PBEsol gives Cd5OTe4 (I-4m2) an E_form of -0.43 eV/atom.
MACE-MPA-0 (machine-learned potential) predicts that hexagonal Na2AgAuTe2 (P-6m2) has a cell volume per atom of 27.6 Å³/atom.
PET-OMat-S (machine-learned potential) predicts that monoclinic Ni5PdB6 (Cm) has a min. optical phonon freq. at Γ (imag. as negative) of 130.3 cm-1.
SevenNet-0 (machine-learned potential) predicts that YRhH6 (R-3m) has a cell volume per atom of 8.9 Å³/atom.
rVV10 gives triclinic Hg3Bi2I2 (P-1) (remark: doubtful: it relaxed to a cell whose proportions differ from the given one's by over 8%) a min. optical phonon freq. at Γ (imag. as negative) of 11.19 cm-1.
PBEsol+DMFT predicts that arsenopyrite-type FeAsTe has a max. long-lived d moment (PM state) of 0.075 μB and a max. d-shell μ_inst of 1.603 μB.
PBEsol predicts that rhombohedral Pb4SSe3 (R-3m) has a min. optical phonon freq. at Γ (imag. as negative) of 38.70 cm-1, an average lattice thermal conductivity at 300 K of 1.506 W/m·K, a lattice contribution to the thermal conductivity normal to the c axis at 300 K of 1.436 W/m·K, a c-axis component of the lattice thermal conductivity tensor at 300 K of 1.645 W/m·K and a mean κ_lat of the monoisotopic crystal at T = 300 K of 1.510 W/m·K.
PBEsol predicts that tetragonal CdTaN2 (I41/amd) (remark: without LO-TO splitting) has a highest-frequency Γ mode without LO–TO splitting of 527 cm-1.
SevenNet-l3i5 (machine-learned potential) predicts that K6O2Te (P-31m) has an E_form of -1.06 eV/atom.
LDA gives trigonal SnSi3 (P3m1) a density of electronic states g(E) within roughly 0.4 eV on either side of the Fermi level of 0.122 states/eV per atom.
r²SCAN gives rhombohedral Mg2AlGa3O8 (R-3m) an elastic modulus C13 of 102.0 GPa, an elastic modulus C33 of 356.7 GPa, an elastic modulus C44 of 79.37 GPa, a Poisson's ratio (Voigt–Reuss–Hill average) of 0.294, a polycrystalline longitudinal sound velocity of 8.007 km s⁻¹ and an isotropic aggregate V_S of 4.321 km s⁻¹.
PBEsol gives tetragonal LaY2Ga (P4/mmm) a density of electronic states g(E) within roughly 0.2 eV on either side of the Fermi level of 0.956 states/eV per atom, an average electron speed at the Fermi level of 3.133 10⁵ m/s, a polycrystalline shear modulus in the Voigt-Reuss-Hill approximation of 29.09 GPa, a Young's modulus (Voigt–Reuss–Hill average) of 71.21 GPa, an elastic modulus C11 of 83.49 GPa and an elastic modulus C12 of 18.61 GPa.
LDA predicts that trigonal In2Ga2STe3 (P3m1) (+3% biaxial strain parallel to (0001)) has a strain energy per atom of 12.16 meV atom⁻¹ and a ⟨σ_∥⟩ (tension positive) of 2.148 GPa.
PET-MAD-S 1.6 (machine-learned potential) gives CaTlSbI4Br2 (C2) a polycrystalline shear modulus in the Voigt-Reuss-Hill approximation of 3.96 GPa, a Young's modulus (Voigt–Reuss–Hill average) of 10.69 GPa, a Poisson's ratio (Voigt–Reuss–Hill average) of 0.351, a polycrystalline longitudinal sound velocity of 1.972 km s⁻¹, an isotropic aggregate V_S of 0.945 km s⁻¹ and an elastic-constant Debye temperature T_D of 90.28 K.
r2SCAN+SOC gives monoclinic HfZrTaNbGe2 (C2/c) a density of electronic states g(E) within roughly 0.4 eV on either side of the Fermi level of 0.471 states/eV per atom.
GFN1-xTB (tight binding) predicts that trigonal SnSiGe2 (P3m1) (under uniaxial strain of +1.5% in the [1-100] direction) has a cell volume per atom of 25.7 Å³/atom.
HSE06 predicts that monoclinic Al3GaO6 (Pc) (under uniaxial strain of +2% in the [010] direction) has a calculated direct band gap of 6.290 eV. When Al3GaO6 (alloy, R-3c) is measured, the band gap is 7.88 eV (film, XPS energy-loss onset).
r²SCAN predicts that CaZn2AlSi (I-4m2) has a density of electronic states g(E) within roughly 0.2 eV on either side of the Fermi level of 0.174 states/eV per atom, a Drude plasma energy ħω_p averaged over directions of 5.079 eV, an ab-plane unscreened plasma frequency of 6.077 eV, an intraband plasma frequency ω_p (E ∥ c) of 1.877 eV, a ρ × λ (directional average) of 20.51 10⁻¹⁶ Ω m² and an in-plane ρ_0 × λ (⊥ c) of 14.45 10⁻¹⁶ Ω m².
MACE-MPA-0 (machine-learned potential) predicts that trigonal LaTiTaO6 (P-31c) has an E_form of -3.38 eV/atom.
optB88-vdW gives Zn2SSe (P-4m2) (+0.8% biaxial strain in the (001) plane) a calculated direct band gap of 1.357 eV.
r²SCAN predicts that MgNi2In (P63/mmc) has an ab-plane electron-phonon resistivity at 300 K of 12.33 μΩ-cm, a phonon-limited resistivity along the c axis at 300 K of 10.68 μΩ-cm, a total EPC strength λ of 0.347 and a 300 K electron mean free path of 8.994 nm.
SevenNet-0 (machine-learned potential) predicts that rhombohedral SrPbSn2O6 (R3) (under uniaxial strain of +1.6% in the [0001] direction) has a cell volume per atom of 15.8 Å³/atom.
HSE06 predicts that tetragonal SrRuO3 (I4/mcm) (under uniaxial strain of +1% in the [001] direction) has a cell volume per atom of 12.0 Å³/atom. As measured, unstrained SrRuO3 (Pnma) has a volume of 12.08 Å³/atom (diffraction).
revTPSS predicts that rhombohedral SrThCl6 (R-3) (remark: doubtful: it includes the strain energy of another functional's geometry) has an E_form of -2.30 eV/atom.
PBEsol gives trigonal In2WO6 (P-31m) an elastic modulus C44 of 117.4 GPa, a maximum zone-centre vibrational frequency of the computational cell of 815.8 cm-1, a Poisson's ratio (Voigt–Reuss–Hill average) of 0.295, a polycrystalline longitudinal sound velocity of 6.447 km s⁻¹, an isotropic aggregate V_S of 3.476 km s⁻¹ and an elastic-constant Debye temperature T_D of 507.0 K.
rVV10 predicts that trigonal Zr3S2Se3Te (P3m1) has a bulk modulus of 35 GPa.
HISS predicts that monoclinic Na2NiZnO4 (P2/m) (under uniaxial strain of -1.2% in the [100] direction) has a strain energy per atom of 1.071 meV atom⁻¹ and a stress along the uniaxial loading direction (positive for tension) of -2.776 GPa.
PBEsol gives Na2SnF6 (P-31m) (remark: without LO-TO splitting) a highest-frequency Γ mode without LO–TO splitting of 550 cm-1.
r²SCAN gives monoclinic Mg2HfZrN4 (P2/m) (+3.6% biaxial strain parallel to (010)) a distance from zirconium to the furthest atom in its first coordination sphere of 2.274 Å and an out-of-plane strain ε_⊥ for the (010) orientation of -1.118 %.
r²SCAN predicts that tetragonal Sc2SiO2 (I4/mmm) has a lattice parameter a of 3.516 Å, a lattice parameter c of 12.69 Å, a crystal density of 3.177 g/cc, a mean nearest-neighbor separation of 2.290 Å and an avg. distance from Si to its 20 NNs of 3.463 Å.
PBEsol gives monoclinic SrAs2O6 (C2/m) a cell volume per atom of 12.9 Å³/atom.
HISS gives tetragonal Ba2SrRuO6 (I4/m) (remark: not the ground state) a magnetization M of 0.20 μ_B/atom.